Computed values

Compound	Symmetry	System	Theory	Remark	Result	lab value
Ni3Fe	#166	-2% uniaxial strain along [11-20]	EAM (force field)	-	volume 10.7 Å³ per atom	unstrained Ni3Fe (Pm-3m): volume 11.14 Å³/atom (diffraction)
inverse perovskite Lu3InN	-	-	PBEsol	-	density of states within about 0.2 eV of the Fermi level 0.348 states/eV per atom	-
VMo2CrN4	P-6m2	-	LDA	-	calculated band gap 0.00 eV	-
Na2CoSnO4	#12	+1% biaxial strain in the (001) plane	PBE	doubtful	hole mass (harmonic mean over directions) 6.995 m_e	-
layered perovskite Sr2MoO4	#139	-	PBEsol	-	volume 13.8 Å³ per atom	-
HfSiO4	R-3m	-1.5% biaxial strain in the (0001) plane	HSE06@PBE	-	calculated smallest direct gap 6.294 eV	-
Pd4AuAgSn4	#6	-	vdW-DF-cx	-	density of states within about 0.2 eV of the Fermi level 0.337 states/eV per atom	-
ordered In0.125Ga0.625Sc0.25N	#111	-1% uniaxial strain along [001]	PET-OMAD-S (machine-learned potential)	-	volume 12.5 Å³ per atom	-
ordered Ga0.5Al0.5P0.75As0.25	#6	+1.2% biaxial strain in the (100) plane	PBEsol	without LO-TO splitting	highest zone-center phonon 418 cm⁻¹	-
NbWMo2S8	#44	+3% biaxial strain in the (010) plane	r2SCAN	doubtful	density of states within about 0.4 eV of the Fermi level 0.212 states/eV per atom	-
ordered Sn0.5Ge0.5N	#46	+1.5% biaxial strain in the (001) plane, other dimensions held	PBEsol	-	electron effective mass 0.26 electron masses	-
ordered Cd0.5Mg0.5S0.5Se0.5	#156	+1.5% biaxial strain in the (0001) plane, other dimensions held	HSE06@PBE	-	calculated band gap 2.41 eV	-
CoTi2O4	#227	-	optB88-vdW	-	density of states within about 0.4 eV of the Fermi level 0.693 states/eV per atom; spin polarisation near the Fermi level -63.88 %; largest spin moment on one atom 2.150 μB	-
hexagonal boron nitride	-	+1.6% uniaxial strain along [1-100]	rev-vdW-DF2	-	calculated smallest direct gap 3.461 eV	BN (hexagonal (layered), P63/mmc): smallest direct gap 6.42 eV (film, 300 K, photocurrent excitation spectroscopy)
titanium orthosilicate	#65	-	r²SCAN+D3(BJ)	-	electron effective mass 0.92 electron masses	-
scandium orthotantalate	#36	-	PBEsol	-	volume 12.6 Å³ per atom	-
CsMn2Ta3O10	#123	-	PBE+U	-	magnetic moment 0.62 μB per atom	-
tin(IV) oxide	#154	-	PBE0@PBE	-	calculated smallest direct gap 4.019 eV	SnO2 (P42/mnm): optical gap 3.63 eV (powder, diffuse reflectance)
ordered WSe0.5Te1.5	#164	-	LDA	-	calculated smallest direct gap 0.657 eV	-
TiW4Ru5	#123	+2.4% biaxial strain in the (001) plane	r2SCAN	-	density of states within about 0.2 eV of the Fermi level 0.868 states/eV per atom; mean in-plane stress, positive in tension 9.227 GPa	-
ordered Sn0.5Ge0.5Sb2Te4	#8	-1% uniaxial strain along [001]	PBEsol0	doubtful: the step to a band edge, which was taken from another method's bands, may not hold here	calculated smallest direct gap 1.006 eV	-
Bi2SSeTe	#160	-	HSE06+D3(BJ)	-	calculated band gap 0.54 eV	-
ordered Ba0.5Sr0.5Bi3	#123	-	PBEsol	doubtful	density of states within about 0.2 eV of the Fermi level 0.538 states/eV per atom	-
Co2Pt3PdSi3	#38	-	PET-OMat-S (machine-learned potential)	-	formation energy -0.46 eV per atom	-